Calculations on SiO<sub>2</sub> (Ama2) with SevenNet-l3i5 (machine-learned potential) yield a V/N of 15.9 Å^3/atom. As measured, SiO2 (P3221) has a volume of 12.58 Å³/atom (298 K, diffraction).

Calculations on In2GaNAs2 (P3m1) (at 6 GPa) with PET-OMAD-S (machine-learned potential) yield a V/N of 20.5 Å^3/atom.

With LDA, we obtain for a sheet of GeBiSbSe4 (remark: doubtful) a conduction band minimum below the vacuum level of 5.89 eV.

Calculations on Al₂LaO₆Y (P2₁/c, No. 14) (on the lattice of YLuAl2O6) with r2SCAN yield an electron effective mass of 0.55 m_e.

Calculations on PbSi<sub>6</sub>C<sub>7</sub> (R3m) (biaxial ε<sub>∥</sub> = -1.5%, (0001) plane) with PET-MAD-S 1.6 (machine-learned potential) yield a V/N of 11.1 Å^3/atom.

Calculations on Cd<sub>2</sub>MgTe<sub>3</sub> (I-4m2) with HSE06@PBE yield a calculated electronic band gap of 1.98 eV.

Calculations on SiSn (Imm2) (-1.2% biaxial strain in the (001) plane) with LDA yield a V/N of 25.4 Å^3/atom.

Calculations on Si4C3Ge (P3m1) with optB88-vdW yield a calculated electronic band gap of 0.00 eV.

Calculations on an isolated sheet of WMoSTe<sub>3</sub> with r2SCAN (remark: doubtful) yield a conduction band minimum below the vacuum level of 3.59 eV.

With r2SCAN, we obtain for NaS (Pm-3m) (remark: doubtful: it includes the strain energy of another functional's geometry) an energy relative to the P63/mmc phase of 422.6 meV/atom.

Calculations on PbCaHf<sub>2</sub>O<sub>6</sub> (P4/mmm) with r2SCAN (remark: doubtful) yield a direction-averaged hole mass m<sub>h</sub> (harmonic mean) of 0.539 m_e.

Calculations on Ga2CS (R3m) (-2% uniaxial strain along [0001]) with PBE (remark: without LO-TO splitting) yield a top zone-centre optical mode of 613 1/cm.

With LDA, we obtain for ordered Mg<sub>0.5</sub>Zn<sub>0.5</sub>Se (P3m1) a calculated electronic band gap of 1.31 eV.

With MACE-MPA-0 (machine-learned potential), we obtain for Pd<sub>5</sub>ZnSe (P4/mmm) a V/N of 16.1 Å^3/atom.

Calculations on NbCo2Pt (P4/mmm) with LDA yield a magnetization M of 0.14 μB/atom.

Calculations on TiSiO<sub>4</sub> (C2/m) (ε_[010] = -1.5%, uniaxial) with PET-MAD-S 1.6+D3(BJ) (machine-learned potential) yield a V/N of 9.7 Å^3/atom.

Calculations on ZrSnSi2O8 (Immm) with HSE06@PBE yield a calculated lowest direct bandgap of 4.324 eV.

With PBEsol+SOC, we obtain for B1 SrSe (at 2 gigapascals) a calculated lowest direct bandgap of 2.491 eV. Experimentally, SrSe (NaCl type, Fm-3m) at ambient pressure has a smallest direct gap of 4.47 eV (single crystal, 2 K, direct gap at X point).

With PET-OMAD-S+D3(BJ) (machine-learned potential), we obtain for B1 GaN an energy relative to wurtzite of 382.0 meV/atom.

With LDA, we obtain for CsRb3Se6 (Cm) a direction-averaged hole mass m<sub>h</sub> (harmonic mean) of 1.376 m_e.

Calculations on Ge3SiO8 (R-3) (+0.8% uniaxial strain along [1-100]) with PBEsol yield a mean ε<sub>trans</sub> of -0.188 %.

With SevenNet-0 (machine-learned potential), we obtain for ordered AlAs<sub>0.5</sub>P<sub>0.5</sub> (P3m1) (under biaxial strain of +3% in the (10-10) plane, other dimensions fixed) (remark: without LO-TO splitting) a top zone-centre optical mode of 350 1/cm.

With PBEsol, we obtain for CsKCl2 (Cmcm) a V/N of 34.6 Å^3/atom.

Calculations on KPbCl3 (Pm-3m) with HSE06@PBE yield a calculated electronic band gap of 2.52 eV.